Simulation summary

[GGA-PBEsol] SrAu5Zn (I-4m2): a-axis length = 7.107 angstrom, cell parameter along the c axis = 5.283 angstrom, volumetric mass density = 14.16 g/cm^3, average nearest-neighbor distance = 2.782 angstrom
[HSE] Pb4S2SeTe (I-4m2): a-axis length = 6.193 angstrom, cell parameter along the c axis = 12.28 angstrom, volumetric mass density = 7.750 g/cm^3, average nearest-neighbor distance = 2.981 angstrom, minimum first-shell distance around Se = 3.101 angstrom, maximum first-shell Se–neighbour separation r_max = 3.159 angstrom
[r²SCAN+D3(BJ)] SbScSe2Te (Cm): a-axis length = 19.66 angstrom, lattice parameter b = 3.965 angstrom, cell parameter along the c axis = 7.188 angstrom, volumetric mass density = 5.385 g/cm^3, average nearest-neighbor distance = 2.720 angstrom, β (conventional cell) = 95.57 degrees
[HSE] Mg2Zn3CdS2Se4 (P1): a-axis length = 6.664 angstrom, lattice parameter b = 7.042 angstrom, cell parameter along the c axis = 7.063 angstrom, volumetric mass density = 4.260 g/cm^3, average nearest-neighbor distance = 2.427 angstrom, minimum first-shell distance around Mg = 2.436 angstrom
[r²SCAN] ordered Ba0.5Ca0.5N2 (C2), -3% biaxial strain in the (001) plane: a-axis length = 6.474 angstrom, lattice parameter b = 4.048 angstrom, cell parameter along the c axis = 7.083 angstrom, volumetric mass density = 4.295 g/cm^3, average nearest-neighbor distance = 1.636 angstrom, minimum first-shell distance around Ca = 2.321 angstrom
[r²SCAN] ScCo3B2 (P6/mmm): a-axis length = 4.881 angstrom, cell parameter along the c axis = 2.915 angstrom, volumetric mass density = 6.721 g/cm^3, average nearest-neighbor distance = 2.159 angstrom [experiment: a = 4.864 Å (298 K)]
[HSE] C54 RuAl2, -0.75% uniaxial strain along [010]: a-axis length = 4.697 angstrom, lattice parameter b = 7.906 angstrom, cell parameter along the c axis = 8.762 angstrom, volumetric mass density = 6.330 g/cm^3, average nearest-neighbor distance = 2.562 angstrom, minimum first-shell distance around Al = 2.562 angstrom [experiment: RuAl2 (Fddd): a = 4.716, b = 8.011, c = 8.788 Å (powder, X-ray Rietveld refinement, on the paper's own axes); unstrained RuAl2 (Fddd): density = 6.206 g/cm³ (X-ray)]
[GGA-PBEsol] SiO2 (silicon dioxide) (P1): a-axis length = 4.930 angstrom, lattice parameter b = 7.100 angstrom, cell parameter along the c axis = 7.108 angstrom, volumetric mass density = 1.936 g/cm^3, average nearest-neighbor distance = 1.620 angstrom, Si–neighbour distance averaged over the 4 closest atoms = 1.625 angstrom [experiment: density = 2.281 g/cm³ (α-tridymite, triclinic (pseudo-orthorhombic))]
[r²SCAN] CdMoN2 (P63/mmc): a-axis length = 2.971 angstrom, cell parameter along the c axis = 11.78 angstrom, volumetric mass density = 8.720 g/cm^3, average nearest-neighbor distance = 2.194 angstrom
[r²SCAN] YZnIn2 (C2/m): a-axis length = 6.302 angstrom, lattice parameter b = 6.325 angstrom, cell parameter along the c axis = 4.490 angstrom, volumetric mass density = 7.123 g/cm^3, average nearest-neighbor distance = 3.151 angstrom, Zn–neighbour distance averaged over the 12 closest atoms = 3.163 angstrom
[r²SCAN] BaMgAl2Ga (F222): a-axis length = 6.526 angstrom, lattice parameter b = 6.525 angstrom, cell parameter along the c axis = 11.64 angstrom, volumetric mass density = 3.824 g/cm^3, average nearest-neighbor distance = 2.895 angstrom, Ga–neighbour distance averaged over the 4 closest atoms = 2.790 angstrom
[GGA-PBEsol] orthorhombic lanthanum gallate (Pnma): a-axis length = 5.497 angstrom, lattice parameter b = 7.766 angstrom, cell parameter along the c axis = 5.500 angstrom, volumetric mass density = 7.259 g/cm^3, average nearest-neighbor distance = 2.063 angstrom, minimum first-shell distance around La = 2.394 angstrom [experiment: a = 3.89 Å (pseudocubic, pseudocubic cell, on the paper's own axes), density = 7.208 g/cm³ (perovskite, from unit-cell volume)]